{"compound": "wolframite InNbO4", "method": "r2SCAN", "cell volume per atom [Å³/atom]": 12.1, "experimental value": "volume 11.96 Å³/atom (diffraction)"}
{"compound": "monoclinic AgCuGa", "space_group": "No. 9", "method": "r2SCAN", "density of electronic states g(E) within roughly 0.2 eV on either side of the Fermi level [states/eV per atom]": 0.277}
{"compound": "cubic RhCoAl2", "space_group": "No. 225", "method": "r2SCAN", "compression modulus [GPa]": 205}
{"compound": "cubic GaSc2Au", "space_group": "No. 225", "method": "HSE06", "density of electronic states g(E) within roughly 0.2 eV on either side of the Fermi level [states/eV per atom]": 0.440}
{"compound": "orthorhombic ordered WS1.5Te0.5", "space_group": "No. 44", "method": "rVV10", "enthalpy of formation [eV atom⁻¹]": -0.64}
{"compound": "LiCu3", "space_group": "Pm-3m", "method": "mBEEF", "enthalpy of formation [eV atom⁻¹]": -0.07}
{"compound": "trigonal Zr2Sn2PtS10", "space_group": "No. 164", "system": "at 1.5 GPa", "method": "HSE06+D3(BJ)", "lowest q = 0 optical phonon frequency ν_opt (minus sign if imaginary) [cm⁻¹]": 22.83}
{"compound": "hexagonal Sc2Sn", "space_group": "No. 194", "method": "HSE06", "lowest q = 0 optical phonon frequency ν_opt (minus sign if imaginary) [cm⁻¹]": 84.06}
{"compound": "hexagonal TiRuPt", "space_group": "No. 194", "method": "r2SCAN", "density of electronic states g(E) within roughly 0.2 eV on either side of the Fermi level [states/eV per atom]": 0.586, "ħω_p (directional average) [eV]": 4.011, "ωp (basal plane) [eV]": 3.475, "bare c-axis plasma frequency ωp,c [eV]": 4.912, "mean ρ0 × λ over crystal directions [10⁻¹⁶ Ω m²]": 13.47, "bulk resistivity × MFP, basal plane [10⁻¹⁶ Ω m²]": 16.48}
{"compound": "MgTiAuAg", "space_group": "F-43m", "method": "r2SCAN", "a [Å]": 6.497, "density [g/cm³]": 9.129, "avg. NN distance rNN [Å]": 2.813}
{"compound": "BaAl2Ge2", "space_group": "I4/mmm", "method": "r2SCAN", "remark": "doubtful: it relaxed to a cell whose proportions differ from the given one's by over 8%", "cell volume per atom [Å³/atom]": 24.0, "experimental value": "volume 23.56 Å³/atom (diffraction)"}
{"compound": "monoclinic CaFeS2O8", "space_group": "No. 12", "method": "MACE-MPA-0 (machine-learned potential)", "Voigt–Reuss–Hill shear modulus [GPa]": 28.35, "VRH Young's modulus [GPa]": 72.60, "Poisson's ratio (Voigt–Reuss–Hill average)": 0.281, "polycrystalline P-wave velocity [km s⁻¹]": 5.580, "aggregate shear-wave velocity VS [km s⁻¹]": 3.082, "ΘD (elastic) [K]": 430.9}
{"compound": "orthorhombic ordered Ba0.5Sr0.25Ca0.25", "space_group": "No. 35", "method": "vdW-DF3-opt1", "cell volume per atom [Å³/atom]": 50.5}
{"compound": "rhombohedral Mg3In2Se6", "space_group": "No. 146", "method": "GW (G₀W₀@HSE06)", "computed band gap [eV]": 2.65}
{"compound": "tetragonal AuCd2InS4", "space_group": "No. 121", "method": "PBEsol", "cell volume per atom [Å³/atom]": 24.1}
{"compound": "B11 TiAu", "method": "r2SCAN", "electrical resistivity at 300 K [μΩ cm]": 16.2}